NiZnAl [P42/mmc] (on the lattice of NiZnGa) was studied in HSE06, where its net magnetic moment μ equals 0.01 μB per atom.
Within HSE06, Fe$_{2}$Ba$_{3}$S$_{6}$ [No. 139] (remark: not the ground state) is found to have a net magnetic moment μ of 0.91 μB per atom.
L12 Pt$_{3}$Mn (+1% equibiaxial strain in (111)) was studied in PBEsol+SOC, where its net magnetic moment μ equals 1.05 μB per atom. As measured, unstrained Pt3Mn (Pm-3m) has a saturation moment per atom of 1.01 μB.
Within r2SCAN, Eu2SeTe [Pmmn] is found to have a net magnetic moment μ of 3.50 μB per atom.
Within PBEsol, Al$_{3}$Co$_{4}$Ge [No. 123] is found to have a net magnetic moment μ of 0.15 μB per atom.
Ni$_{2}$Co$_{2}$Cr [No. 12] was studied in LDA (VWN) (remark: doubtful), where its net magnetic moment μ equals 0.47 μB per atom.
FeVF$_{6}$ [No. 148] was studied in PBEsol, where its net magnetic moment μ equals 0.38 μB per atom.
Within AM05+SOC, BiMn$_{2}$S [No. 166] is found to have a net magnetic moment μ of 2.10 μB per atom.